## MoTe2 (P-6m2)
r²SCAN+rVV10 results
cell volume per atom: 28.3 Å^3/atom
lab value: MoTe2 (P63/mmc): volume = 24.96 Å³/atom (diffraction)